Simulation summary

Calculations on CuF (copper(I) fluoride) (space group F-43m, no. 216) with r2SCAN+D3 yield a theoretical band gap of 0.0 eV.

With HSEsol, we obtain for orpiment (As2S3) (space group P21/c) a theoretical band gap of 2.7 eV. Measurements on As2S3 (P21/c) find a band gap of 2.5 eV (monoclinic).

With LC-ωPBE, we obtain for La2ZrS5 (space group Pnma) (on the r2SCAN structure) a theoretical band gap of 6.5 eV.

With r2SCAN+D4, we obtain for 1T-titanium disulfide a theoretical band gap of 0.2 eV. In experiments on it, the optical gap is 0.7 eV (C6 (CdI2 type), 298 K, near-stoichiometric, slightly Ti-rich).

Calculations on RbPb2Br5 (space group I4/mcm) with PBE0 yield a theoretical band gap of 4.6 eV. In the lab, it shows an optical gap of 3.42 eV (polarized optical absorption edge).

Calculations on Pb2NbO2(SeO3)2Cl (space group P21) with vdW-DF2 yield a theoretical band gap of 2.4 eV. In the lab, Pb2NbO2(SeO3)2Cl (monoclinic) shows a band gap of 3.67 eV.

With RPBE, we obtain for Cs2CrO4 (cesium chromate) (space group Pnma, no. 62) a theoretical band gap of 3.1 eV.

Calculations on OsSb2 (osmium diantimonide) (space group Pnnm, no. 58) (on the r2SCAN structure) with CAM-B3LYP yield a theoretical band gap of 3.2 eV. Experimentally, it has a band gap of 0.2 eV.

Calculations on WCl4 (tungsten tetrachloride) (space group C2/m, no. 12) with DFT (PBE) yield a theoretical band gap of 0.3 eV.

Calculations on FeAl2O4 (iron aluminate) (space group Fd-3m, no. 227) with BLYP yield a theoretical band gap of 0.0 eV.

Calculations on BaHo2CuO5 (space group Pnma, no. 62) with DFT (PBE) (remark: 4f levels left out) yield a theoretical band gap of 0.8 eV.

Calculations on α-BiB3O6 (space group C2) (on the r2SCAN structure) with G0W0@r2SCAN yield a theoretical band gap of 6.4 eV. In the lab, it shows a band gap of 4.55 eV (single crystal).

With DD-RSH-CAM with spin-orbit coupling, we obtain for Li2CdGeS4 (space group Pmn21) (on the r2SCAN structure) a theoretical band gap of 4.3 eV. Measurements on it find an optical gap of 3.1 eV (at an unstated temperature, by diffuse reflectance).

Calculations on K2AgVS4 (space group Fddd) with DFT-LDA yield a theoretical band gap of 1.2 eV.

Calculations on chalcopyrite zinc tin arsenide with revPBE yield a theoretical band gap of 0.0 eV. When it is measured, the band gap is 0.7 eV (polycrystal, thermal gap from Arrhenius slope of high-temperature conductivity).

With DD-r2SCANH with spin-orbit coupling, we obtain for Ba3MgTa2O9 (space group P-3m1) (on the r2SCAN structure) a theoretical band gap of 5.8 eV.

With r2SCAN+U, we obtain for NaVSi2O6 (space group C2/c) a theoretical band gap of 1.8 eV.

With G0W0@r2SCAN+U, we obtain for hexagonal cerium(III) oxide (on the r2SCAN+U structure) a theoretical band gap of 2.0 eV. As measured, Ce2O3 (P-3m1) has a band gap of 2.4 eV (optical measurement).

With PBE0, we obtain for CdI2-type TiCl2 (space group P-3m1) a theoretical band gap of 3.5 eV.

With MS2, we obtain for SrBi2O6 (space group P-31m, no. 162) a theoretical band gap of 1.6 eV. Measurements on it find a band gap of 1.93 eV (PbSb2O6 type).

Calculations on Ag5IO6 (silver orthoperiodate) (space group R-3c, no. 167) (on the r2SCAN structure) with HLE17 yield a theoretical band gap of 0.5 eV. Measurements on Ag5IO6 (R-3c) find a band gap of 1.4 eV (optical).

Calculations on KY(TeO3)2 (space group Pnma, no. 62) (on the r2SCAN structure) with HISS yield a theoretical band gap of 4.7 eV.

Calculations on rock-salt rubidium chloride (space group Fm-3m, no. 225) (on the r2SCAN+rVV10 structure) with GLLB-SC yield a theoretical band gap of 9.8 eV. Measurements on it find a band gap of 8.2 eV (NaCl type).

Calculations on CsCl-type cesium bromide (on the r2SCAN+rVV10 structure) with evGW0 yield a theoretical band gap of 7.7 eV. Experimentally, it has a band gap of 7.3 eV.